DFT results

Sr16Ge15SiO48 [Fm-3m] | r2SCANh | net spin moment: 0.00 Bohr magnetons per atom
Ruddlesden-Popper barium orthostannate | DFT-HSE06 | ΔHf: -2.40 eV/atom
AgCdGaTe3 (silver cadmium gallium telluride) [I-42d] | DFT-r2SCAN | ΔHf: -0.41 eV/atom
Mg2Cd3Se5 (magnesium cadmium selenide) [Cmc21], (110) surface | DFT-r2SCAN | γ_surf: 0.38 J/m2
intermetallic Li8BaPd4 [I4/mmm] | DFT-r2SCAN | shear elastic modulus: 17 GPa | Young's modulus E: 44 GPa
W15RhB16 (tungsten rhodium boride) [C2], dilute Rh dopant | DFT-r2SCAN | enthalpy of solution of the dopant: 0.26 eV | dopant solution enthalpy ΔH_sol at the solid solubility limit: 0.76 eV | impurity relaxation volume Ω_rel: -0.3 Å3 | binding energy of the impurity-vacancy pair: 0.13 eV
Zr2Si (dizirconium silicide) [I4/mcm] | DFT-PBEsol | shear elastic modulus: 93 GPa | Young's modulus E: 226 GPa
Zr2Mo2C3 (zirconium molybdenum carbide) [C2/m] | DFT-PBEsol | bulk modulus K: 216 GPa
intermetallic CoRh2Pb3 [Pmma] | DFT-r2SCAN | Wulff shape elongation: 1.02 | particle flatness (Wulff model): 1.14 | mean surface energy of the equilibrium morphology: 0.867 J/m2 | formation energy of a 5 nm nanoparticle: 0.173 eV/atom | sphericity Ψ of the equilibrium particle shape: 0.94
Nd5AgTe4 (neodymium silver telluride) [I4/m] | DFT-r2SCAN (remark: 4f moments left out) | net spin moment: 0.00 Bohr magnetons per atom
La3AlC3 (lanthanum aluminum carbide) [Pnma] | DFT-r2SCAN | average volume per atom: 18.6 Å3/atom
CuZn(OH)3Cl [P21/m] | r2SCAN+U+rVV10 | sliding energy barrier: 20.81 meV/Å^2 | interlayer slip barrier (harder-to-shear interface if there are two): 20.81 meV/Å^2
intermetallic ScNbNi2Sn2 [R3m] | DFT-r2SCAN | density: 7.48 g cm⁻³ | energy relative to the most stable decomposition products: -105 meV per atom | atomisation energy per atom: 4.96 eV/atom
NaFeAs2O7 [C2] | r2SCAN+U | net spin moment: 0.00 Bohr magnetons per atom
geikielite (MgTiO3) [R-3] | DFT-r2SCAN | average volume per atom: 10.2 Å3/atom; vs experiment: volume = 10.25 Å³/atom (diffraction)
Cs3OBr [P63/mmc] | r2SCAN+rVV10 | density: 4.57 g cm⁻³ | energy relative to the most stable decomposition products: -33 meV per atom | atomisation energy per atom: 2.91 eV/atom
Ag2GeS3 [Cmc21], Mn on Ge's site | r2SCAN, against HSE06's band edges | acceptor level above the VBM: 0.75 eV | deepest defect level measured from the nearest band edge: 0.75 eV | peak emission energy Eem of the defect: 0.77 eV | classical energy barrier to non-radiative capture at the defect: 1.29 eV
InTa3O9 (indium tantalum oxide) [P21/m] | DFT-HSE06 | calculated min. direct gap: 4.58 eV | bandgap calculated with spin–orbit coupling (SOC): 4.49 eV
Ba2SrIrO6 (barium strontium iridium oxide) [C2/m] | r2SCAN+rVV10 | largest local moment: 1.17 μB | saturation magnetization: 0.00 T | energy gain of the FM state over the most stable alternative spin configuration: -42 meV per magnetic atom
(111) intermetallic Hf2Ga surface [I4/mcm] | DFT-r2SCAN | work function Φ: 3.85 eV
CdInSbTe [R3m] | derived from HSE06, and from the study of doping limits (r2SCAN+rVV10, against HSE06's band edges) | Fermi energy range ΔEF between the two doping limits: 0.77 eV
ZnNi9O10 [P-1] | DFT-HSE06 | ΔHf: -1.47 eV/atom
Mn6GeSi [C2/m] | DFT-r2SCAN | average volume per atom: 13.4 Å3/atom
orthorhombic CaTiO3 [Pnma], face: (0 1 0), atoms: as cut | a search for surface states (r2SCAN) | calculated combined extension of occupied and unoccupied surface states into the gap: 1.25 eV | calculated band gap narrowing due to occupied surface states: 1.24 eV | calculated band gap narrowing due to unoccupied surface states: 0.01 eV
(112) intermetallic MnCo2Ga4 surface [P4/mmm] | RPBE | RPBE-calculated nitrogen adsorption energy ΔE_N*: 0.12 eV
AuSeO3 [P-1] | DFT-HSE06 | calculated min. direct gap: 2.91 eV | bandgap calculated with spin–orbit coupling (SOC): 2.47 eV | density: 5.59 g cm⁻³ | energy relative to the most stable decomposition products: 3 meV per atom
TiB [Cmcm] | r2SCAN+rVV10 | ΔHf: -0.90 eV/atom; vs experiment: TiB (Pnma): formation enthalpy = -160.25 kJ/mol (298 K)
rock-salt CaO [Fm-3m] | r2SCAN+U | calculated min. direct gap: 4.58 eV; vs experiment: smallest direct gap = 6.88 eV (NaCl type, single crystal, 2 K, direct gap at X point)
Ag2MgGeSe4 [I-4] | DFT-r2SCAN | bulk modulus K: 51 GPa
Mn2GeI6 [P-31m] | r2SCAN+U+rVV10 | density: 5.04 g cm⁻³ | energy relative to the most stable decomposition products: 0 meV per atom
Ta3V7Si6 (tantalum vanadium silicide) [P-62m], (0001) surface | DFT-r2SCAN | γ_surf: 2.32 J/m2
La2Ir2Si (lanthanum iridium silicide) [C2/c], (110) surface | DFT (LDA) | work function Φ: 2.64 eV